## beta-HgS (space group F-43m), (110) surface, 4.2 Å film
PET-OMAD-S+D3(BJ) (machine-learned potential) results
γ_surf: 0.4 J/m^2

## nickel(II) sulfide (NiS) (space group P4_2/mmc, #131)
DFT (LDA) results
remark: doubtful: it includes the strain energy of another functional's geometry
ΔH_f: -0.4 eV atom⁻¹
experiment: NiS (α): formation enthalpy -82 kJ/mol

## Al5AsGaP5 (space group Pmm2, #25), neutral P_{Al} (next to 1 As and 3 P), 24-atom cell, from the pure elements
SevenNet-l3i5 (machine-learned potential) results
E_f: 2.2 eV

## YFe2Si2 (space group I4/mmm), (100) surface, 7.8 Å film
DFT-PBE results
remark: doubtful
electron work function: 4.4 eV

## BiZn (space group Pbca, #61), (010) facet, 8.1 Å film
WC results
CBM depth below vacuum: 4.0 eV

## BiFe6Ga (space group P-6m2, #187)
DFT-PBE results
density of states N(E) averaged over approximately E_F ± 0.4 eV: 0.767 states/eV per atom
spin polarization around the Fermi energy: -15.45 %
largest on-site spin moment: 2.221 μ_B

## Al4AsPSb2 (space group Pm, #6), Si_{Sb} (site 2 of 2), 1 in 8
DFT-PBE results
lattice parameter a: 5.919 Å
lattice parameter b: 4.105 Å
cell length c: 8.374 Å
average distance from the dopant site to its 4 nearest neighbors: 2.455 Å
change in cell volume per atom: -1.762 %

## Ga2GeLi2Si (space group P-4m2, #115), neutral Ga_{Si}, 24-atom cell
DFT-PBEsol results
density of states N(E) averaged over approximately E_F ± 0.4 eV: 0.107 states/eV per atom

## gold (Au) (space group Fm-3m, #225), (111) facet, 12.0 Å film
DFT (r2SCAN) results
density of states N(E) averaged over approximately E_F ± 0.2 eV: 0.292 states/eV per atom

## Cl2F2MnZn (space group Cmmm, #65)
PET-OMat-S (machine-learned potential) results
remark: without LO-TO splitting
highest phonon wavenumber at q = 0 (without LO–TO splitting): 386 cm^-1

## CuAu-type As2GaIn, S_{As}, 1 in 16
MACE-MPA-0 (machine-learned potential) results
ΔE_sub: -0.2 eV

## L10 FeNi (space group P4/mmm, #123)
DFT-PBEsol results
magnetic moment per atom: 1.6 μ_B/atom
experiment: Fe0.5Ni0.5 (alloy, Fm-3m): saturation moment per atom 1.65 μB (magnetisation)

## bcc tantalum, (110) facet, 16.3 Å film
DFT-PBEsol results
electron work function: 4.8 eV
experiment: work function 4.8 eV (bcc, (110) face)

## marcasite-type FeSe2 (space group Pnnm)
DFT (r2SCAN) results
mean atomic volume: 16 Å3/atom
experiment: volume 16.48 Å³/atom (50 K, diffraction)

## M'-yttrium tantalate
vdW-DF2 results
remark: doubtful: it includes the strain energy of another functional's geometry
ΔH_f: -3.6 eV atom⁻¹
experiment: formation enthalpy -2067 kJ/mol, or -3.571 eV/atom (M' monoclinic, powder, 298 K, oxide melt solution calorimetry with literature oxide enthalpies)

## MoTe4Zr (space group P2_1/m, #11)
rVV10 results
density of states N(E) averaged over approximately E_F ± 0.4 eV: 0.451 states/eV per atom

## monoclinic lithium zirconate, (010) facet, 4.5 Å film
BLYP results
valence band maximum below the vacuum level: 4.3 eV

## GeSiSn2 (space group C2/m, #12), (110) facet, 12.2 Å film, hydrogen-capped
DFT-PBE results
CBM depth below vacuum: 4.0 eV

## ZrTiN (space group Pmn21), (100) surface, 7.8 Å film
DFT-PBE results
remark: doubtful: it includes the strain energy of another functional's geometry
γ_surf: 2.4 J/m^2

## Hg2In (space group I4/mmm), (100) surface, 3.7 Å film
DFT-PBEsol results
density of states N(E) averaged over approximately E_F ± 0.2 eV: 0.562 states/eV per atom

## half-Heusler FeSbTi, (110) facet, 6.2 Å film
DFT-PBEsol results
electron work function: 4.2 eV

## AgCl4LiNa2 (space group R-3m, #166)
DFT-PBEsol results
density: 3.124 g/cc
mean nearest-neighbour (NN) spacing: 2.695 Å
lattice parameter a: 3.850 Å
cell length c: 37.59 Å
average distance between Li and its 6 nearest neighbours: 2.624 Å
average distance between Na and its 6 nearest neighbours: 2.769 Å

## Hf2S8SnTi (space group Cm, #8)
DFT (r2SCAN) results
direction-averaged hole mass m_h (harmonic mean): 0.646 mₑ

## NiCu2 (space group Immm), (010) surface, 8.8 Å film
DFT (r2SCAN) results
electron work function: 4.8 eV

## yttrium niobate (YNbO4) (space group P2/c, #13)
HSE06@PBE results
theoretical E_g: 5.4 eV
experiment: YNbO4 (monoclinic fergusonite, C2/c): band gap 4.55 eV (powder, UV-vis diffuse reflectance)

## NbS2Se2Sn (space group Cm, #8)
PBE+D3(BJ) results
ΔH_f: -0.6 eV atom⁻¹

## rock-salt zinc oxide (space group Fm-3m, #225)
DFT-PBEsol results
mean atomic volume: 10 Å3/atom
experiment: ZnO (P63mc): volume 11.80 Å³/atom (diffraction)

## indium monoselenide (InSe) (space group R3m, #160), nanosheet, 1 layer
PBE+D3(BJ) results
CBM depth below vacuum: 4.3 eV
experiment: InSe (layered, R3m): electron affinity 4.45 eV (few layers)

## 1T-PtSe2 (space group P-3m1), P substituting for Se, 1 in 18
PBE+D3(BJ) results
ΔE_sub: 0.2 eV

## BaPtSb (space group P-6m2, #187), (11-20) facet, 11.5 Å film
DFT-PBE results
mean nearest-neighbour (NN) spacing: 2.898 Å
separation of the film's two opposite outermost atomic planes: 9.681 Å
shortest interatomic distance: 2.587 Å

## aluminum antimonide (AlSb) (space group Cmcm, #63), (100) facet, 5.5 Å film
DFT (LDA) results
remark: doubtful: it includes the strain energy of another functional's geometry
γ_surf: 0.5 J/m^2

## Al2InN6Sc3 (space group P4mm, #99)
r2SCAN0 results
theoretical largest gap near E_F: 2.507 eV
theoretical E_gap (HOMO-LUMO): 2.507 eV